{"compound": "MnPd6Sb", "space_group": "No. 123", "method": "DFT (r2SCAN)", "formation energy [eV/atom]": -0.39}
{"compound": "MnAl3", "space_group": "No. 139", "method": "DFT (r2SCAN)", "largest atomic moment [μB]": 2.90, "magnetisation [T]": 0.00, "size of the spin polarisation at Fermi level [%]": 0.00, "lead of parallel spins over the best other order [meV per magnetic atom]": -39}
{"compound": "ZnGaPS", "space_group": "R3m", "method": "optB86b-vdW", "density [g/cm³]": 4.07}
{"compound": "CdSe2O5", "space_group": "No. 15", "method": "DFT (r2SCAN)", "bulk modulus [GPa]": 37}
{"compound": "SrCaP2", "space_group": "No. 189", "method": "Boltzmann equation in r2SCAN", "share of the lattice thermal conductivity that is tunnelling between modes at 300 K by the Boltzmann equation in r2SCAN [%]": 4.00, "ratio of the best direction's lattice thermal conductivity to the worst's at 300 K by the Boltzmann equation in r2SCAN": 1.08, "lattice thermal conductivity in its worst direction at 300 K by the Boltzmann equation in r2SCAN [W/(m K)]": 5.10, "mean width of the phonons, as a share of their frequency, at 300 K by the Boltzmann equation in r2SCAN [%]": 1.40, "mean lattice thermal conductivity at 300 K by the Boltzmann equation in r2SCAN [W/(m K)]": 5.24}
{"compound": "PbSb2O6-type SrSb2O6", "space_group": "P-31m", "method": "hybrid DFT (HSE06)", "volume [Å³/atom]": 14.5, "measured": "volume = 14.35 Å³/atom (294 K, diffraction)"}
{"compound": "half-Heusler ThPtSn", "method": "r2SCAN+rVV10", "lattice thermal conductivity in its best direction at 300 K by the Boltzmann equation in r2SCAN [W/(m K)]": 4.46}
{"compound": "Ca3ZnTe4 (110) surface", "space_group": "No. 215", "method": "r2SCAN+rVV10", "surface energy [J/m2]": 0.42}